Computed values

formula, symmetry, theory, average volume per atom [Å^3/atom], experiment
Tb2Fe5Co12, "R-3m, no. 166", r2SCAN, 13, -
Y4Zr3O12, "P-1, no. 2", r²SCAN0, 13, -
YSbO4, "P21/c, no. 14", r2SCAN, 13, -
AgCdVO4, Pnma, r²SCAN+rVV10, 13, volume = 13.29 Å³/atom (diffraction)
Ta2BC, "R-3m, no. 166", r2SCAN, 12, -
NiTiF6, R-3, r2SCAN, 13, -
Sc6Ni2Cd, "Immm, no. 71", r2SCAN, 20, -
Sr2Ho3Se6, C2/m, r²SCAN+rVV10, 28, -
B3 BeTe, -, r2SCAN, 23, -
MgBeSn2P4, "I-4, no. 82", r2SCAN, 22, -
PrGaTe2, "P21/m, no. 11", r2SCAN, 29, -
Mo4FeB3, "I4/mcm, no. 140", r2SCAN, 11, -
Fe3Pd8, C2/m, r2SCAN, 14, -
SrSn3O4, "P-62c, no. 190", HSEsol, 17, -
SmCoO3 perovskite, -, r2SCAN, 11, volume = 10.59 Å³/atom (diffraction)
LiRhBi2, "P-3m1, no. 164", r2SCAN, 23, -
NaCu(SO4)F, "C2/c, no. 15", r²SCAN+U+rVV10, 11, -
thortveitite-type Cd2V2O7, -, HSE06, 14, "Cd2V2O7 (P-1): volume = 12.79 Å³/atom (296 K, diffraction)"
ZrSi2O6, "C2/c, no. 15", HSE06, 13, -
Mg2Ge2As3P, "C2, no. 5", r²SCANh, 24, -
YCoSi2, "Cmcm, no. 63", r2SCAN, 16, -
Sc4Mg5, "I4/mmm, no. 139", r2SCAN, 24, -
Ag2ZnIn2S5, Cm, HSE06, 24, -
Zr3Co3In, "Cmcm, no. 63", r2SCAN, 17, -